DFT results

Rh2HfMg (#225) by r2SCAN => formation energy -0.91 eV atom⁻¹
Au2SrGeS4 (#23) by PBE => formation energy -0.71 eV atom⁻¹
Lu4B6O15 (#146) by r2SCAN => magnetic moment 0.00 μ_B/atom
BeCu2Li3 (#123) by r2SCAN => formation energy -0.01 eV atom⁻¹
SnAlK (#194) by r2SCAN => computed energy gap 0.49 eV
In3Te4I (#8) by r2SCAN+rVV10 => electron band mass 0.23 m_e
Cs2CdSn4 (Imm2) by HSE06 => computed Eg (direct) 1.43 eV
HgSCN (#12) by HSE06 => computed energy gap 3.31 eV
TiAgLaO4 (#129) by r2SCAN => formation energy -2.81 eV atom⁻¹
LiSbN2 (#166) by r2SCAN => formation energy -0.06 eV atom⁻¹
CuMgSb (#216) by r2SCAN => optical dielectric constant 13.95
BiSrRb (#194) by r2SCAN+rVV10 => formation energy -0.85 eV atom⁻¹
Sn2PtPd (#164) by r2SCAN => formation energy -0.56 eV atom⁻¹
YSbF6 (#6) by r2SCAN => crystal density 5.23 g/cc, formation energy ΔEcp relative to the most competing phases 72 meV/atom, cohesive energy (E_coh) 4.90 eV atom⁻¹
GeSiBr (P-3m1) by r2SCAN, averaged at 300 K => ⟨mh*⟩ 0.57 m_e
LuSeO3F (#11) by r2SCAN => optical dielectric constant 2.90, lowest optical phonon frequency ω_opt(Γ) 47 1/cm, highest zone-centre phonon wavenumber with the longitudinal-optical (LO) correction 907 1/cm
AuSrGe (#187) by PET-MAD, harmonic (on a structure that the potential relaxed and DFT didn't) => MLIP-predicted lowest ω_opt(Γ) (< 0 if imaginary) 93 1/cm, ML-potential frequency of the top Gamma-point phonon excluding the LO shift 175 1/cm, lowest cell-doubling zone-boundary phonon frequency (MLIP, imaginary modes shown as negative) 54 1/cm, imaginary soft-mode frequency from an ML potential (most negative value, 0 if none) 0 1/cm, MLIP maximum phonon frequency 195 1/cm, first moment of the normalised phonon DOS from a machine-learned potential 107 1/cm
KRbTe2 (#194) by r2SCAN+rVV10 => crystal density 3.60 g/cc, formation energy ΔEcp relative to the most competing phases 26 meV/atom, cohesive energy (E_coh) 2.69 eV atom⁻¹
ScTlO2 (#59) by HSE06 => computed Eg (direct) 1.03 eV
Ge2Te3Br4 (#164) by r2SCAN+D4 => crystal density 4.91 g/cc, formation energy ΔEcp relative to the most competing phases 73 meV/atom
BaB2Se4 (#66) by Boltzmann equation in r2SCAN+rVV10 => directionally averaged lattice thermal conductivity κL at 300 K from the r2SCAN phonon BTE 3.92 W/(m K)
InNa3KBr5 (#107) by r2SCAN+rVV10 => crystal density 3.47 g/cc, cohesive energy (E_coh) 3.02 eV atom⁻¹
OsZr3 (#225) by PBE => volume 19.5 Å³ per atom
Ba2TiO4 (C2/m) by r2SCAN => crystal density 5.18 g/cc, formation energy ΔEcp relative to the most competing phases 11 meV/atom, cohesive energy (E_coh) 6.15 eV atom⁻¹; vs experiment: Ba2TiO4 (P21/c): density 5.3 g/cm³ (pycnometric)
BaGe5 (#74) by r2SCAN => volume 23.8 Å³ per atom; vs experiment: volume 23.24 Å³/atom (293 K, diffraction)
GaBe2LiS4 (#121) by r2SCAN => static relative permittivity 7.6
NiCeP (#194) by r2SCAN => crystal density 7.08 g/cc, cohesive energy (E_coh) 5.28 eV atom⁻¹, electronic density of states at the Fermi level N(EF) 0.80 per eV per atom
Mo2Ti3Si3N (#193) by PBEsol, Reuss's bound at 300 K => BR (300 K, PBEsol) 204.3 GPa
SrHfN2 (P4/nmm) by a calculation of effective masses (r2SCAN on HSE06's structure, without spin-orbit coupling) (remark: or more) => heaviest principal electron mass 50 m_e
KSe (Immm), temperature: 600, doping: 21 by r2SCAN => electron conductivity effective mass at n = 10²¹ cm⁻³ and 600 K 0.63 m_e, n-type Fermi surface complexity factor Nv*K* (10²¹ cm⁻³, 600 K) 5.6, (S²σ)_max for electron doping along the highest-PF axis (CRTA, τ = 10 fs, T = 600 K) 167.1 μW/(cm K²), conductivity mass for p-type doping of 10²¹ cm⁻³ at 600 K 2.49 m_e, Nv*K* (p = 10²¹ cm⁻³, T = 600 K) 0.7, maximum p-type power factor along the best axis at 600 K (τ = 10 fs) 21.6 μW/(cm K²)
La2SnSe4 (C2), no spin by r2SCAN+rVV10 => crystal density 6.28 g/cc, cohesive energy (E_coh) 5.03 eV atom⁻¹
MoI2F6 (#69) by optB86b-vdW => volume 23.6 Å³ per atom